{"compound": "rhombohedral KNbO3", "space_group": "R3m", "system": "-1% uniaxial strain along [0001]", "method": "GW (G0W0 from PBE)", "theoretical electronic band gap [eV]": 3.76}
{"compound": "YVO3", "space_group": "Pnma, orthorhombic", "system": "starting from the orthorhombic Pnma phase", "method": "DFT-PBE", "electronic density of states near the Fermi level (within about 0.4 eV) [states/eV per atom]": 0.473, "electron spin polarization in an energy window around EF [%]": 99.63, "largest on-site spin moment [μ_B]": 1.735, "observed": "ordered moment = 1.6 μB (distorted perovskite, below 71 K, for V, neutron scattering)"}
{"compound": "Na2MnFeF7", "space_group": "Imma", "method": "PBE+U", "lattice constant a [Å]": 7.481, "b-axis lattice constant [Å]": 10.71, "lattice parameter c [Å]": 7.678}
{"compound": "GeSe (germanium selenide)", "system": "two-dimensional (2D) nanosheet, both in-plane lattice constants changed by +3.2%", "method": "DFT-PBEsol", "conduction-band effective mass [m_e]": 0.29}